First-principles data

With PBEsol+D3(BJ), we obtain for KLiSe (P4/nmm) (at 4.5 GPa) a volume of 19.9 Å³ per atom. In experiments on KLiSe (P4/nmm) at ambient pressure, the volume is 24.62 Å³/atom (diffraction).